crystal, symmetry, system, experiment, functional, remark, result
kotulskite (PdTe), -, ε_biax = -0.5% in the (0001) plane, unstrained PdTe (P63/mmc): volume = 21.17 Å³/atom (diffraction), rev-vdW-DF2, -, atomic volume 22.3 Å3/atom
Zn₅S₂Se₂Te, Imm2, -, -, HSE, -, theoretical lowest direct bandgap 2.132 eV
LiScAuIn, F4̄3m, -, -, GGA-PBEsol, doubtful: the gap is so narrow that the bands may be inverted, CBM effective mass 0.71 m₀
InAl₂GaAs₂Sb₂, Pm, ε_biax = +0.75% in the (010) plane, -, PET-OMAD-S (machine-learned potential), -, elastic strain energy 0.978 meV/atom; mean in-plane stress (negative in compression) 0.773 GPa
Au₃VS₃Se, R3m, -, -, HSE, without LO-TO splitting, top zone-centre optical mode 385 cm⁻¹
Al₆P₃AsSb₂, P3m1, -, -, r2SCAN0, -, theoretical band gap E_g 1.75 eV
CoNi₂Cu₃Sn₆, R3̄, -, -, MACE-MPA-0 (machine-learned potential), -, E_f -0.11 eV/atom
CdSnPAs, R3m, -, -, HSE, -, theoretical band gap E_g 0.00 eV